DFT results

Sr3Fe2O5(OH)2 (Cmmm); r²SCAN+rVV10; density ρ: 4.67 g cm⁻³; formation energy ΔEcp relative to the most competing phases: 32 meV atom⁻¹; energy of cohesion: 5.13 eV/atom
Co4Fe5Ge3O16 (Cm); r2SCAN; heat of formation: -1.52 eV/atom
monoclinic F4KMn (C2/c); r2SCAN; V/N: 14.8 Å³/atom; vs measured: F4KMn (P21/c): volume 14.15 Å³/atom (293 K, diffraction)
monoclinic B8Mn7 (Cm); PBE; heat of formation: -0.35 eV/atom
tetragonal FRb (I4_1md); r²SCAN+rVV10; density ρ: 4.08 g cm⁻³; formation energy ΔEcp relative to the most competing phases: 51 meV atom⁻¹; energy of cohesion: 3.72 eV/atom; vs measured: FRb (Fm-3m): cohesive energy 3.55 eV per atom; FRb (halite type, Fm-3m): density 3.86 g/cm³
KCuO2 (Cmcm); PBE; V/N: 20.4 Å³/atom; vs measured: volume 17.33 Å³/atom (diffraction)
tetragonal MnPRb (P4/nmm); r2SCAN; V/N: 24.8 Å³/atom
orthorhombic CoCsS2 (Immm); r2SCAN; density ρ: 3.69 g cm⁻³; energy of cohesion: 3.69 eV/atom
cubic BInY3 (Pm-3m); PBE; density ρ: 5.07 g cm⁻³; energy of cohesion: 4.55 eV/atom; DOS at EF: 1.12 per eV per atom
Cs6MgSi8 (Pa-3); r2SCAN; total magnetic moment per atom: 0.00 μB/atom
antiperovskite IrMn3N (Pm-3m); r2SCAN; formation energy ΔEcp relative to the most competing phases: -1 meV atom⁻¹; DOS at EF: 0.31 per eV per atom
orthorhombic CrO3Si (Pnma); r²SCAN+U; heat of formation: -2.55 eV/atom
tetragonal AgTe2Y (P-42_1m); PBE; total magnetic moment per atom: 0.00 μB/atom
elpasolite Cl6Cs2LaLi; r²SCAN+rVV10; V/N: 29.9 Å³/atom
tetragonal AgInS2 (P4_2/m); PBE; total magnetic moment per atom: 0.00 μB/atom
monoclinic LuO3Pm (Cm); HSE06 (remark: 4f levels left out); theoretical band gap: 5.02 eV